First-principles data

1. Mg<sub>3</sub>MoP<sub>4</sub> [Pmn2<sub>1</sub>]: PBEsol+DMFT largest lasting magnetic moment of any d shell in the paramagnetic regime 0.071 μ_B, largest instantaneous d-electron local moment 1.751 μ_B
2. PtB [Cmcm], on the lattice of NiB: TM density of states within about 0.2 eV of the Fermi energy 0.171 states/eV per atom, average band velocity magnitude at E<sub>F</sub> 8.820 10⁵ m/s
3. TiSiTa<sub>2</sub>C<sub>4</sub> [P2/m]: DFT-r2SCAN formation enthalpy -0.36 eV per atom
4. ordered Rb<sub>2</sub>S<sub>0.5</sub>Se<sub>0.5</sub> [R-3m]: DFT-HSE06 effective mass of electrons 0.34 m₀
5. MgGaP [P4/nmm]: MS-B86bl volume per atom 19.6 Å3/atom
6. Mn<sub>3</sub>RhAs [P-4m2]: DFT (LDA) (remark: doubtful: it relaxed to a cell whose proportions differ from the given one's by over 8%) formation enthalpy 0.52 eV per atom
7. NaLi<sub>2</sub>BiCl<sub>6</sub> [R3]: TASK hole effective mass (harmonic mean over directions) 3.240 m₀
8. Nb<sub>4</sub>Au [I4/m]: vdW-DF3-opt2 volume per atom 17.7 Å3/atom
9. Cs<sub>4</sub>TlBr<sub>5</sub> [I4]: DFT-PBEsol volume per atom 44.3 Å3/atom
10. Hf3N2 [R-3m], on the lattice of Ti3N2: DFT (LDA) density of states within about 0.2 eV of the Fermi energy 0.330 states/eV per atom
11. Sr4Cu2N [I4/mmm]: DFT-r2SCAN volume per atom 29.4 Å3/atom
12. PtTe<sub>5</sub> [P2/m], +3.38% shear strain between [010] and [100]: HSEsol computed band gap 0.00 eV
13. Hf<sub>2</sub>RuCu [Fm-3m], +1.6% uniaxial strain along [110]: DFT-PBEsol volume per atom 16.6 Å3/atom
14. Al<sub>5</sub>P<sub>3</sub>NSb [R3m]: PET-OMat-S (machine-learned potential) shear modulus (VRH average) 29.46 GPa, aggregate Young's modulus Y (VRH) 78.27 GPa, elastic stiffness constant C<sub>11</sub> 104.7 GPa, elastic stiffness constant C<sub>12</sub> 65.21 GPa, elastic stiffness constant C<sub>13</sub> 45.05 GPa, elastic stiffness constant C<sub>33</sub> 170.2 GPa
15. VMoSi<sub>4</sub> [C2/m]: MS-PBEl density of states within about 0.4 eV of the Fermi energy 0.330 states/eV per atom
16. YGaAl<sub>2</sub>N<sub>4</sub> [Pmm2]: r²SCAN+D3(BJ)-ATM volume per atom 12.2 Å3/atom
17. defect stannite ZnGa<sub>2</sub>Se<sub>4</sub>: LC-ωPBE computed band gap 6.62 eV [measured: band gap = 2.44 eV (defective stannite, single crystal, 0 K, temperature-dependent optical absorption)]
18. Mg2Rh [P-3m1]: DFT (LDA) density of states within about 0.2 eV of the Fermi energy 0.452 states/eV per atom
19. Ra2MgCaSe4 [P2/m]: WC effective mass of electrons 0.17 m₀
20. BaAu<sub>2</sub>Bi<sub>2</sub> [P2<sub>1</sub>/m]: PET-OMat-S (machine-learned potential) volume per atom 29.8 Å3/atom
21. Sn4GeTe5 [I4]: DFT-HSE06 computed lowest direct band-gap energy E<sub>dir</sub> 0.740 eV
22. SbSeCl [P63mc]: r²SCANh computed band gap 1.49 eV
23. MoNb<sub>5</sub>N<sub>6</sub> [P-62m]: PET-OMat-S (machine-learned potential) lowest ω<sub>opt</sub>(Γ) (< 0 if imaginary) 189.1 1/cm
24. VGa [Cmcm]: DFT-PBEsol volume per atom 13.7 Å3/atom